Calculated properties

When rock-salt CoO (Fm-3m) is calculated with r2SCAN+U (remark: in its own antiferromagnetic order), the magnetic moment is 0.00 μ_B/atom.
When GdSi (Pnma) is calculated with r2SCAN+D4 (remark: in its own antiferromagnetic order), the magnetic moment is 0.00 μ_B/atom. In experiments on it, the saturation moment per atom is 3.65 μB (single crystal, in a saturating field, 4.2 K, pulsed-field magnetization up to 40 T).
We ran rev-vdW-DF2 on type-a KCuF$_{3}$ (remark: in its own antiferromagnetic order) and found that its magnetic moment is 0.00 μ_B/atom.
We ran DFT-r2SCAN on B1 SmTe (4f states included as valence states) and found that its magnetic moment is 2.98 μ_B/atom.
We ran r2SCAN+D4 on Co2MnGe (Fm-3m) and found that its magnetic moment is 1.25 μ_B/atom. In experiments on Co2MnGe (Fm-3m), the saturation moment per atom is 1.23 μB (Heusler).
When CeTe$_{3}$ (Cmcm) is calculated with revTPSS (remark: in its own antiferromagnetic order), the magnetic moment is 0.00 μ_B/atom.
When BaMn$_{2}$P$_{2}$ (I4/mmm) is calculated with PBE+D3, the magnetic moment is 0.57 μ_B/atom.
When FePS$_{3}$ (C2/m) is calculated with vdW-DF3-opt2, the magnetic moment is 0.00 μ_B/atom.
We ran r2SCAN+rVV10 on L12 Mn3Ir (Pm-3m) and found that its magnetic moment is 0.92 μ_B/atom.
When Th3P4-type Nd$_{3}$Te$_{4}$ is calculated with revPBE (remark: 4f moments left out), the magnetic moment is 0.00 μ_B/atom.
When cubic perovskite RbMnF$_{3}$ is calculated with revPBE (remark: in its own antiferromagnetic order), the magnetic moment is 0.00 μ_B/atom.
When Nowotny chimney-ladder Mn$_{15}$Si$_{26}$ is calculated with HSE06+D3, the magnetic moment is 0.02 μ_B/atom.